compound & symmetry & system & method & remark & result & expt. \\
\hline
FePt₂Zn & P4/mmm, No. 123 & - & PBEsol & doubtful & magnetocrystalline anisotropy energy E_MCA (positive favors an easy axis) 0.070 meV per atom; magnetocrystalline anisotropy energy density (positive for an easy axis) 0.818 MJ/m³ & - \\
Rb₂CuCrCl₆ & P3̄m1, No. 164 & spins parallel & PBEsol & - & cell length a 6.916 Å; cell parameter along the c axis 5.848 Å; volumetric mass density 3.421 g/cm^3; mean distance to the closest neighbouring atom 2.580 Å & - \\
Ag₂HgGeS₂Se₂ & Fmm2, No. 42 & - & HSE06 & - & computed direct gap E_g,dir 0.859 eV & - \\
MgMoN₂ & P3m1, No. 156 & P3m1 order with 25% unlike pairs & rSCAN & - & density of states within about 0.4 eV of the Fermi energy 0.283 states/eV per atom & - \\
Au₈Ag₃ & C2/m, No. 12 & - & r2SCAN & - & Debye temperature from elastic constants 163.4 K & - \\
Sc₄GeSe₃ & P2/c, No. 13 & - & PBEsol & - & volume 19.8 Å^3/atom & - \\
3R-TaSe₂ & - & - & SCAN & - & computed E_gap 0.00 eV & band gap = 0 eV (a metal, no gap) \\
Pd₅Sn & Pmmn, No. 59 & - & PET-OMAD-S (machine-learned potential) & - & formation energy -0.38 eV per atom & - \\
Zr2HfCu3 & P4/mmm & - & HSE06 & - & volume 17.3 Å^3/atom & - \\
Ir₂RhS₈ & P1̄, No. 2 & - & r2SCAN & - & computed E_gap 0.00 eV & - \\
Mn₂S₃ & R3̄c, No. 167 & -1.5% biaxial strain in the (0001) plane, other dimensions held & HSE06 & - & largest local magnetic moment (spin contribution) 3.370 μ_B & - \\
AuCuBr₆ & P3̄, No. 147 & - & PBEsol & - & computed E_gap 0.00 eV & - \\
Cd₂BiPO₆ & Cmc2₁, No. 36 & - & MACE-MPA-0 (machine-learned potential) & - & arithmetic mean of the Voigt and Reuss shear moduli 27.42 GPa; isotropic Young's modulus in the Voigt–Reuss–Hill (VRH) scheme 74.74 GPa; ν_H 0.363; longitudinal acoustic velocity (polycrystalline average) 4.378 km/s; transverse elastic wave velocity in the polycrystal 2.031 km/s; Debye temperature from elastic constants 282.5 K & - \\
ZnTe & Pnma, No. 62 & - & HSE06+D3(BJ) & - & volume 27.3 Å^3/atom & ZnTe (F-43m): volume = 28.22 Å³/atom (diffraction) \\
Sr2GaNbO6 & I4/m & - & DD-r2SCANH & - & computed E_gap 5.77 eV & band gap = 3.8 eV (powder, diffuse reflectance) \\
Ni3P & I-4 & - & r2SCAN & - & cell length a 8.868 Å; cell parameter along the c axis 4.325 Å; volumetric mass density 8.085 g/cm^3; mean distance to the closest neighbouring atom 2.210 Å; minimum first-shell distance around Ni 2.191 Å; maximum first-shell Ni–neighbour separation r_max 2.934 Å & a = 8.954, c = 4.386 Å (tI32), density = 7.66 g/cm³ (X-ray) \\
TiNiAl₆ & C2, No. 5 & -0.8% uniaxial strain along [100] & HSE06 & - & computed E_gap 0.00 eV & - \\
ScHfIrCo & F4̄3m, No. 216 & +1% biaxial strain in the (110) plane & r2SCAN & - & magnetic moment 0.26 μB per atom & - \\
NaClF & I4/mmm, No. 139 & - & r2SCAN-L & - & volume 16.8 Å^3/atom & - \\
O1-NiO₂ & P3̄m1, No. 164 & +3% uniaxial strain along [0001], other dimensions held & r2SCAN+D3(BJ) & - & hole effective mass (harmonic mean over directions) 3.419 m₀; strain-induced change in total energy 0.916 meV per atom; axial stress under uniaxial loading (tensile positive) 0.930 GPa & - \\
W₂CoPt₂Si₄ & P3m1, No. 156 & - & PBEsol & - & density of states within about 0.2 eV of the Fermi energy 0.500 states/eV per atom & - \\
S & C2/c, No. 15 & +1.5% biaxial strain in the (100) plane & TPSSh & - & computed E_gap 2.97 eV & unstrained S (Fddd): band gap = 2.6 eV (300 K) \\
HfSn₂S₆ & - & nanosheet & HSE06 & - & electron affinity 5.37 eV & - \\
Fe₃CoPd₂Ni₆ & P4mm, No. 99 & +1.5% biaxial strain in the (110) plane, other dimensions held & HSEsol & - & computed E_gap 0.00 eV & - \\